1. rock salt scandium monosulphide, Ge_Sc, 1/16 substitution: r2SCAN+SOC (remark: doubtful: it includes the strain energy of another functional's geometry) substitution energy E_sub 4.55 eV
2. (010) orthorhombic MnFe6Al5 surface in Cmmm, film thickness 12.0 Å: SCAN+rVV10 (remark: doubtful: it includes the strain energy of another functional's geometry) specific surface energy 2.12 J m⁻²
3. Y4GeBiSe2 in P2/m, Pb substituting for Bi, 1 in 4: PBEsol substitution energy E_sub 0.82 eV
4. (100) orthorhombic ZrNb2VN4 surface in Imm2, film thickness 7.4 Å: PBEsol WF 3.83 eV
5. VTe5, 2D slab: PBEsol WF 4.46 eV
6. cubic Ba3SiS5 in P-43m: r2SCAN strong-absorption onset (α = 10 μm⁻¹) 3.754 eV, power reflection coefficient at 589 nm 14.53 %, n at 589 nm 2.232, extinction coefficient κ (λ = 589 nm) 0.000, n at 193 nm 2.344, extinction coefficient κ (λ = 193 nm) 1.687
7. monoclinic InSbTe2S in Cm: r2SCAN+D3(BJ) (remark: doubtful: the gap is so narrow that the bands may be inverted) effective mass of electrons 0.27 m₀
8. rhombohedral Ga4AlN2As3 in R3m, v_N⁰ (next to 4 Ga), periodic cell with 30 atoms: optB88-vdW density of electronic states g(E) within roughly 0.4 eV on either side of the Fermi level 0.193 states/eV per atom
9. (010) orthorhombic SrYAgSTe2 surface in Cmcm, film thickness 21.4 Å: HISS calculated minimum vertical band gap 1.997 eV
10. Pt₂Sn₃ in P6₃/mmc, #194, Re replacing Sn (6-fold site), 16.7% Re doping: TM density of electronic states g(E) within roughly 0.4 eV on either side of the Fermi level 0.373 states/eV per atom, electron spin polarization in an energy window around E_F 12.80 %, total spin moment per cell 1.557 μ_B, largest local magnetic moment (spin contribution) 1.419 μ_B
11. orthorhombic Al2SnO5 in Cmcm, Sb_Sn, 1/6 substitution: r2SCANh calculated largest eigenvalue gap in the neighborhood of the Fermi level 3.192 eV, calculated electronic gap between occupied and empty levels 0.891 eV, total spin moment per cell 1 μ_B, largest local magnetic moment (spin contribution) 0.187 μ_B
12. monoclinic In2GaP2As in Pm, v_In⁰ (site 2 of 4), vs. pure elements, 24 atoms/cell: AM05 (remark: doubtful: it includes the strain energy of another functional's geometry) defect formation energy 3.85 eV
13. Cs2TeCl4Br2 in I4/mmm, (100) surface, 15.1 Å film: PET-OMAD-S (machine-learned potential) specific surface energy 0.07 J m⁻²
14. (100) monoclinic CoNiInSb surface in P21, film thickness 19.4 Å: PBEsol specific surface energy 0.75 J m⁻²
15. tetragonal strontium metatantalate in P4/mmm, Sr_i⁰, periodic cell with 36 atoms: r2SCAN calculated largest eigenvalue gap in the neighborhood of the Fermi level 2.970 eV, calculated electronic gap between occupied and empty levels 0.000 eV; vs measured: undoped SrTa2O6 (Pnma): band gap = 4.4 eV (powder, diffuse-reflection absorption spectroscopy)
16. monoclinic HfZr3Mo4Si4 in Pm: HSE06 density of electronic states g(E) within roughly 0.4 eV on either side of the Fermi level 0.344 states/eV per atom
17. (10-11) rhombohedral AgCu8 surface in R-3, film thickness 15.1 Å: SG4 density of electronic states g(E) within roughly 0.2 eV on either side of the Fermi level 0.302 states/eV per atom
18. (111) cubic nickel surface in Fm-3m, film thickness 6.0 Å: r2SCAN magnetic moment per atom 0.85 Bohr magnetons per atom
19. hexagonal Zr3O in P6322: r2SCAN unit-cell parameter a 5.652 Å, c-axis lattice parameter 5.195 Å, mass density 6.694 g/cm³, mean nearest-neighbour (NN) spacing 2.273 Å, shortest interatomic contact 2.273 Å; vs measured: Zr3O (P6322): a = 5.617, c = 5.185 Å (powder, doped, neutron diffraction)
20. (100) orthorhombic Mg2HgZn2Te5 surface in Imm2, film thickness 4.4 Å: PBEsol ionization energy 5.47 eV
21. trigonal NaLiTeF6 in P312: PBEsol (remark: doubtful) volume per atom 13.5 Å³/atom
22. tetragonal CaFeCoC2 in I-4m2: PBEsol density of electronic states g(E) within roughly 0.4 eV on either side of the Fermi level 0.419 states/eV per atom, Hill shear modulus 84.49 GPa, aggregate Young's modulus Y (VRH) 211.5 GPa, elastic stiffness coefficient c11 356.9 GPa, elastic stiffness coefficient c12 116.9 GPa, elastic stiffness coefficient c13 57.86 GPa
23. orthorhombic Hf3Zr2ScCoBi2 in Ama2: r2SCAN mass density 10.58 g/cm³, mean nearest-neighbour (NN) spacing 2.820 Å, unit-cell parameter a 7.342 Å, b 13.62 Å, c-axis lattice parameter 7.785 Å, average bond length from Hf to its 2 closest atoms 2.724 Å
24. rhombohedral ZrTiPt2Si2 in R3m: r2SCAN+SOC calculated band-gap energy 1.16 eV
25. monoclinic Ni5Al2Ge in C2/m, Ga_Ge, 1/4 substitution: r2SCAN substitution energy E_sub -0.33 eV
26. trigonal LiBaInCl6 in P312, H_i⁰, periodic cell with 27 atoms: PBEsol total spin moment per cell 1 μ_B, largest local magnetic moment (spin contribution) 0.324 μ_B
27. tetragonal Al4Ni3Ag in P-4m2: PBEsol calculated band-gap energy 0.00 eV
28. rhombohedral As2SSe2 in R-3m, 2D slab, 1 layer thick: TM E_vac − E_CBM 4.38 eV
29. rhombohedral cadmium monosulfide in R3m: PET-OMAD-S+D3(BJ) (machine-learned potential) enthalpy of formation -0.66 eV per atom; vs measured: CdS (hexagonal, P63mc): formation enthalpy = -161.9 kJ/mol
30. (001) monoclinic Pb2PdCl6 surface in P21/c, film thickness 8.1 Å: PBEsol calculated band-gap energy 1.80 eV
31. monoclinic CaRhGe2 in C2/m, v_Ge⁰ (site 3 of 3), periodic cell with 32 atoms: WC density of electronic states g(E) within roughly 0.4 eV on either side of the Fermi level 0.503 states/eV per atom
32. tetragonal YTiIr2Al in I-4m2, v_Ir⁰, vs. pure elements, 25 atoms/cell: SevenNet-0 (machine-learned potential) defect formation energy 2.15 eV